compound & symmetry & case & theory & remark & maximum zone-center phonon frequency (no LO-TO splitting) [1/cm] & measured \\
\hline
Ge6SSe3Te2 & C2/m & - & PBEsol & without LO-TO splitting & 184 & - \\
InLi3S2 & Cmme & - & revPBE+D3(BJ) & without LO-TO splitting & 589 & - \\
SnPb$_2$S$_3$ & Immm & +3% biaxial strain in the (001) plane & PBEsol & without LO-TO splitting & 210 & - \\
Nb$_2$AsP & P$\bar{6}$m2 & - & MACE-MPA-0 (machine-learned potential) & without LO-TO splitting & 270 & - \\
CoPdNi2Ge4 & Pm & - & MACE-MPA-0 (machine-learned potential) & without LO-TO splitting & 258 & - \\
BN & P$\bar{6}$m2 & - & r2SCAN+rVV10 & without LO-TO splitting & 1367 & BN (hexagonal, AA' stacking, P63/mmc): highest zone-centre phonon 1366 cm⁻¹ (Raman spectroscopy) \\
Ge$_2$SSe & P4/mmm & - & PBEsol & without LO-TO splitting & 125 & - \\
YLuAl2O6 & I-42m & at 5 GPa & PBE & without LO-TO splitting & 804 & - \\
In$_2$PAs & P$\bar{4}$m2 & at 4 GPa & GFN1-xTB (tight binding) & without LO-TO splitting & 363 & - \\
CdHgSSe & R3m & -1% uniaxial strain along [0001] & PBEsol & without LO-TO splitting & 260 & - \\
SbNbO$_4$ & P$\bar{1}$ & - & PBEsol & doubtful: it relaxed to a cell whose proportions differ from the given one's by over 8%; without LO-TO splitting & 860 & - \\
zinc-blende BeS & - & -3% uniaxial strain along [001], other dimensions held & PBE & without LO-TO splitting & 581 & - \\
AlN & Fm-3m & +0.8% biaxial strain in the (111) plane & PBE+D2 & without LO-TO splitting & 443 & AlN (F-43m): highest zone-centre phonon 646 cm⁻¹ (film, infrared spectroscopic ellipsometry) \\
L10 NiFe & - & +1.5% biaxial strain in the (100) plane & PBEsol & without LO-TO splitting & 284 & - \\
LiPF4 & P-43m & - & PET-MAD-S 1.6 (machine-learned potential) & without LO-TO splitting & 512 & - \\
RbLiTaNbO$_6$ & R3m & - & PBEsol & without LO-TO splitting & 904 & - \\
HfNbVIrO8 & Pmmm & - & PET-OMat-S (machine-learned potential) & without LO-TO splitting & 762 & - \\
rock-salt SnTe & - & - & PBEsol & doubtful; without LO-TO splitting & 30 & zone-centre TO phonon 3.2 meV (rock salt, 4 K) \\
InGa$_3$Se$_3$S & P3m1 & +2% biaxial strain in the (0001) plane, other dimensions held & PBE+D3(BJ) & without LO-TO splitting & 299 & - \\
B2 TiNi & Pm$\bar{3}$m & - & PBE & without LO-TO splitting & 203 & - \\
CuAuBrI & Pmm2 & - & PET-OMat-S (machine-learned potential) & without LO-TO splitting & 132 & - \\
FePd3 & Pmmm & - & WC & without LO-TO splitting & 221 & - \\
NaCl-type ScP & - & - & PBEsol & without LO-TO splitting & 323 & - \\
α-GeTe & R3m & - & PBE & without LO-TO splitting & 135 & highest zone-centre phonon 122 cm⁻¹ (rhombohedral, A1 mode, Raman) \\